Task: estimate the DFT-PBE result for cubic perovskite rubidium zinc fluoride (#221).
Answer: net magnetic moment μ 0.00 μ_B/atom

Q: What does DFT-PBE give for cubic HfBa2GeO6 (#225)?
A: The net magnetic moment μ is 0.00 μ_B/atom.

Q: What does DFT-HSE06 give for monoclinic NbLaBa2O6 (#14)?
A: The calculated energy gap is 4.63 eV.

Q: What does DFT-r2SCAN give for rhombohedral AuRh3Eu2 (#166)?
A: The E_form is -0.56 eV/atom.

Q: What does DFT-PBE give for rhombohedral Sn5Pd10Zr3Tm2 (#166)?
A: The density ρ is 10.10 g/cm^3, the energy relative to competing phases is 14 meV atom⁻¹ and the density of states at the Fermi energy is 0.46 per eV per atom.

Task: estimate the r2SCAN+rVV10 result for hexagonal SnRhTa (#189).
Answer: E_form -0.26 eV/atom

Task: estimate the r2SCAN+U result for trigonal Ba3Ni2O12P2 (#164).
Answer: E_form -2.43 eV/atom

Q: What does DFT-r2SCAN give for hexagonal Ni2SrGe (#194)?
A: The calculated energy gap is 0.00 eV.

Task: estimate the DFT-r2SCAN result for tetragonal Pu3Cs4O12 (#139).
Answer: density ρ 6.80 g/cm^3, energy relative to competing phases 93 meV atom⁻¹ and cohesive energy (E_coh) 4.77 eV/atom

Task: estimate the r2SCAN+rVV10 result for monoclinic strontium metavanadate (#12) (spin-paired calculation).
Answer: E_form -2.65 eV/atom

Task: estimate the DFT-r2SCAN result for La2MnH7 (R-3m).
Answer: net magnetic moment μ 0.00 μ_B/atom

Measurements on NaNiF3 (orthorhombic, Pnma) find an ordered moment of 2 μB (for Ni, 4.2 K). Measurements on NaNiF3 (phase not stated) find a saturation moment per atom of 0.0118 μB (in a saturating field, 77 K, weak ferromagnetic moment of canted antiferromagnet).
Task: estimate the PBE+U result for cubic sodium nickel fluoride (#221).
Answer: maximum atomic magnetic moment μ_max 1.74 μ_B, volume magnetization μ0M 0.00 T and energy by which FM order is favored over the best competing order -59 meV per magnetic atom

Q: What does PBEsol+U+V (U and V by linear response) give for Li2MnVF6 (R3) (element: V)?
A: The largest atomic magnetic moment from PBEsol+U+V is 4.19 μ_B.

Task: estimate the DFT-r2SCAN result for monoclinic CuCs2Sb (#12).
Answer: E_form -0.38 eV/atom

Task: estimate the r2SCAN+U result for monoclinic TiFeCsO4 (#8).
Answer: maximum atomic magnetic moment μ_max 3.76 μ_B, volume magnetization μ0M 0.00 T and energy by which FM order is favored over the best competing order -8 meV per magnetic atom

Experimentally, SmCsO2 (P63/mmc) has a volume of 19.49 Å³/atom (diffraction).
Task: estimate the DFT-PBE result for hexagonal SmCsO2 (#194).
Answer: volume per atom 19.9 Å^3/atom